First-principles data

Crystal & Space group & System & Theory & Remark & Result & experiment \\
\hline
CaCoCrO4 & Pnma, no. 62 & - & PBE+U & - & largest local spin magnetic moment μ_spin 2.940 μ_B & - \\
BaMnO2S & P4/mmm, no. 123 & on the lattice of SrMnSO2 & DFT (LDA) & - & largest local spin magnetic moment μ_spin 2.320 μ_B & - \\
Hf2TiVO8 & C2/m & -2.4% biaxial strain in the (001) plane, other dimensions held & DFT (PBE) & - & largest local spin magnetic moment μ_spin 0.917 μ_B & - \\
Al4Cu4Ga4Gd & I4/mmm, no. 139 & - & PBE+U & - & largest local spin magnetic moment μ_spin 6.930 μ_B & - \\
Ba2O6RuTi & P4/mmm, no. 123 & +1% biaxial strain in the (100) plane & hybrid DFT (HSE06) & doubtful & largest local spin magnetic moment μ_spin 0.085 μ_B & - \\
AsBrCrLi & P3m1, no. 156 & on the lattice of LiCrAsI & DFT (PBE) & - & largest local spin magnetic moment μ_spin 2.964 μ_B & - \\
CdNi3O4 & P1, no. 1 & - & PBE+U & - & largest local spin magnetic moment μ_spin 1.760 μ_B & - \\
AgNiAsO4 & Cmcm & - & PBE+U & - & largest local spin magnetic moment μ_spin 1.820 μ_B & - \\
FMn7NaO7 & P3m1, no. 156 & -1.6% uniaxial strain along [0001] & DFT (PBE) & not the ground state & largest local spin magnetic moment μ_spin 4.011 μ_B; energy difference ΔE with respect to the unstrained lattice 0.595 meV/atom; uniaxial normal stress (compression negative) -0.748 GPa & - \\
Mo3Te8V & P-6m2, no. 187 & -3% biaxial strain in the (0001) plane & rev-vdW-DF2 & - & largest local spin magnetic moment μ_spin 0.754 μ_B; energy difference ΔE with respect to the unstrained lattice 21.11 meV/atom; average in-plane normal stress (+ tensile, − compressive) -4.498 GPa & - \\
F6LiMn2 & P321, no. 150 & - & PBE+U & - & largest local spin magnetic moment μ_spin 4.630 μ_B & - \\
As6Ge3Mn3Sn2 & I-4, no. 82 & - & DFT (PBE) & - & largest local spin magnetic moment μ_spin 3.090 μ_B & - \\
As7Cr12Lu2 & Pm, no. 6 & - & DFT (PBE) & - & largest local spin magnetic moment μ_spin 2.820 μ_B & - \\
FeMn2O4 & Imm2 & - & PBE+U & - & largest local spin magnetic moment μ_spin 4.590 μ_B & - \\
Nb2O8TlV & C2/c, no. 15 & - & PBE+U & - & largest local spin magnetic moment μ_spin 1.850 μ_B & - \\
Bi2DyFO4 & P4/mmm, no. 123 & - & rSCAN & - & largest local spin magnetic moment μ_spin 4.845 μ_B & - \\
C4CaFeOs2 & Cmcm, no. 63 & - & DFT (PBE) & - & largest local spin magnetic moment μ_spin 0.000 μ_B & - \\
F5MnRb3 & P4/mbm, no. 127 & - & PBE+U & - & largest local spin magnetic moment μ_spin 4.610 μ_B & - \\
LaO8SbV2 & I-4m2, no. 119 & - & PBE+U & - & largest local spin magnetic moment μ_spin 0.000 μ_B & - \\
NdO6PbTaZn & F-43m, no. 216 & at 20 GPa & B3LYP & - & largest local spin magnetic moment μ_spin 2.914 μ_B & - \\
CaFeLaO6Ti & F-43m, no. 216 & - & DFT (r2SCAN) & - & largest local spin magnetic moment μ_spin 4.098 μ_B & - \\
CNi6Ta6 & Fd-3m, no. 227 & - & DFT (PBE) & - & largest local spin magnetic moment μ_spin 0.000 μ_B & - \\
FeO8Sb2Sr2 & C2/m, no. 12 & - & PBE+U & - & largest local spin magnetic moment μ_spin 3.750 μ_B & - \\
F4NaV & P21/c, no. 14 & - & DFT (r2SCAN) & - & largest local spin magnetic moment μ_spin 1.870 μ_B & - \\
Ag3Cr2NiO6 & C2/m, no. 12 & - & PBE+U & - & largest local spin magnetic moment μ_spin 2.930 μ_B & - \\
MnO6Sr2Ti & Fm-3m, no. 225 & - & TPSS & - & largest local spin magnetic moment μ_spin 2.536 μ_B & - \\
AgCr3CuO7 & Fmmm, no. 69 & - & PBE+U & - & largest local spin magnetic moment μ_spin 2.690 μ_B & - \\
FeF3 & Pm-3m & -0.8% biaxial strain in the (001) plane & PBE+U & - & largest local spin magnetic moment μ_spin 4.491 μ_B; energy difference ΔE with respect to the unstrained lattice 2.181 meV/atom; average in-plane normal stress (+ tensile, − compressive) -2.230 GPa & unstrained FeF3 (Fd-3m): ordered moment 3.32 μB (for Fe, by neutron scattering) \\
sodium manganese dioxide & C2/m, no. 12 & on the lattice of NaNiO2 & DFT (PBE) & - & largest local spin magnetic moment μ_spin 3.606 μ_B & unstrained NaMnO2 (C2/m): ordered moment 2.92 μB (for Mn, neutron powder diffraction) \\
A-type gadolinium oxide & - & - & LDA+U & - & largest local spin magnetic moment μ_spin 6.858 μ_B & - \\
Sc2Os2O7 & Fd-3m & - & hybrid DFT (HSE06) & - & largest local spin magnetic moment μ_spin 1.710 μ_B & - \\
N2TaTi & P-6m2, no. 187 & - & HSE06+D3(BJ) & - & largest local spin magnetic moment μ_spin 0.553 μ_B & - \\